SrCaCdTeO6 (space group Cm) was studied in hybrid DFT (HSE06) (remark: without LO-TO splitting), where its highest zone-center phonon equals 746 cm-1. Within DFT-PBEsol, Hf2RuPd (space group Fm-3m) (remark: without LO-TO splitting) is found to have a highest zone-center phonon of 159 cm-1. Within hybrid DFT (HSE06), Zn8SeTe7 (space group P3m1) ((10-10) biaxial strain, ε = -2%) (remark: without LO-TO splitting) is found to have a highest zone-center phonon of 231 cm-1. Within DFT (r2SCAN), In2Al5As6Sb (space group R3m) ((0001) biaxial strain, ε = -2.25%) (remark: without LO-TO splitting) is found to have a highest zone-center phonon of 381 cm-1. Within PET-OMAD-S (machine-learned potential), Cu2CaGeS4 (space group I-42m) (remark: without LO-TO splitting) is found to have a highest zone-center phonon of 387 cm-1. Within hybrid DFT (HSE06), Ra2AuInO4 (space group P4/mmm) (under biaxial strain of +1.5% in the (110) plane, other dimensions fixed) (remark: without LO-TO splitting) is found to have a highest zone-center phonon of 607 cm-1. TiCu4Al (space group F-43m) was studied in PET-MAD-S 1.6 (machine-learned potential) (remark: without LO-TO splitting), where its highest zone-center phonon equals 378 cm-1. beta-Si3N4 (space group P63/m) (-0.75% uniaxial strain along [11-20]) was studied in DFT-PBEsol (remark: without LO-TO splitting), where its highest zone-center phonon equals 1044 cm-1. In experiments on unstrained Si3N4 (beta, P63/m), the highest zone-centre phonon is 1045 cm⁻¹ (ceramic, 300 K, micro-Raman). Ta6NiPt (space group Pm-3) was studied in DFT (r2SCAN) (remark: without LO-TO splitting), where its highest zone-center phonon equals 271 cm-1. Within SevenNet-l3i5 (machine-learned potential), Cs6OTe2 (space group Fm-3m) (remark: without LO-TO splitting) is found to have a highest zone-center phonon of 190 cm-1. Within DFT (LDA), Sc2AgIn (space group P4/mmm) (at a pressure of 1 GPa) (remark: doubtful; without LO-TO splitting) is found to have a highest zone-center phonon of 224 cm-1. LaYV2O8 (space group I-4) was studied in DFT-PBEsol (remark: without LO-TO splitting), where its highest zone-center phonon equals 833 cm-1. Within BEEF-vdW, delafossite copper indium oxide (remark: without LO-TO splitting) is found to have a highest zone-center phonon of 618 cm-1. Measurements on CuInO2 (R-3m) find a highest zone-centre phonon of 678 cm⁻¹ (3-layer polytype, powder, Raman). TiMnRhGe (space group F-43m) ((001) biaxial strain, ε = +1.6%) was studied in MACE-MPA-0 (machine-learned potential) (remark: without LO-TO splitting), where its highest zone-center phonon equals 247 cm-1. Within DFT (r2SCAN), cubic aluminum arsenide (remark: without LO-TO splitting) is found to have a highest zone-center phonon of 359 cm-1. Experimentally, it has a highest zone-centre phonon of 363 cm⁻¹ (zinc blende, Raman). Ra4AsP3H4 (space group R3m) was studied in DFT-PBEsol (remark: without LO-TO splitting), where its highest zone-center phonon equals 2110 cm-1. Within DFT (r2SCAN), delafossite PdCoO2 (space group R-3m) (uniaxial [1-100] strain of +1.5%, laterally clamped) (remark: without LO-TO splitting) is found to have a highest zone-center phonon of 704 cm-1. Measurements on unstrained PdCoO2 (delafossite, R-3m) find a highest zone-centre phonon of 730 cm⁻¹ (single crystal). Within DFT-PBEsol, LaOH (space group R-3m) (cell parameters taken from AcOH) (remark: without LO-TO splitting) is found to have a highest zone-center phonon of 722 cm-1. Within DFT (r2SCAN), BaAu2HfSe3S (space group P1) (remark: without LO-TO splitting) is found to have a highest zone-center phonon of 346 cm-1. Ti5Ir (space group Cmmm) was studied in PET-OMAD-S (machine-learned potential) (remark: without LO-TO splitting), where its highest zone-center phonon equals 274 cm-1. Within hybrid DFT (HSE06), Fr2BaSrF6 (space group Fm-3m) (remark: without LO-TO splitting) is found to have a highest zone-center phonon of 416 cm-1. In2Ga2As3Sb (space group P3m1) (at 1.5 GPa) was studied in DFT (r2SCAN) (remark: without LO-TO splitting), where its highest zone-center phonon equals 257 cm-1. MgAg2SnSe4 (space group P-42m) (-1.5% uniaxial strain along [001]) was studied in DFT-PBEsol (remark: without LO-TO splitting), where its highest zone-center phonon equals 278 cm-1. cadmium titanate (space group R3c) (cell parameters taken from MgTiO3) was studied in DFT (r2SCAN) (remark: without LO-TO splitting), where its highest zone-center phonon equals 905 cm-1. In the lab, unstrained CdTiO3 (R-3) shows a highest zone-centre phonon of 694 cm⁻¹ (powder, Raman spectroscopy). TaCuNi (space group P63/mmc) was studied in PET-OMat-S (machine-learned potential) (remark: without LO-TO splitting), where its highest zone-center phonon equals 229 cm-1. Cd2Be2SeTe3 (space group P3m1) was studied in PET-OMat-S (machine-learned potential) (remark: without LO-TO splitting), where its highest zone-center phonon equals 471 cm-1. Within hybrid DFT (HSE06), SrTiNb2O8 (space group C2/m) (on the lattice of SrGeNb2O8) (remark: without LO-TO splitting) is found to have a highest zone-center phonon of 946 cm-1. CaMg2H6 (space group P4/mmm) ((110) biaxial strain, ε = +1.6%) was studied in DFT-PBEsol (remark: without LO-TO splitting), where its highest zone-center phonon equals 1638 cm-1. SrCuP (space group P6_3/mmc) was studied in optB88-vdW (remark: without LO-TO splitting), where its highest zone-center phonon equals 265 cm-1. Within DFT-PBEsol, ZrAu4 (space group I4/m) (remark: without LO-TO splitting) is found to have a highest zone-center phonon of 177 cm-1. Within DFT-PBEsol, MnSnF6 (space group R-3) (remark: not the ground state; without LO-TO splitting) is found to have a highest zone-center phonon of 541 cm-1. Within DFT-PBEsol, Cd2Hg2ZnS5 (space group R3m) (under biaxial strain of +1.5% in the (0001) plane, other dimensions fixed) (remark: without LO-TO splitting) is found to have a highest zone-center phonon of 309 cm-1.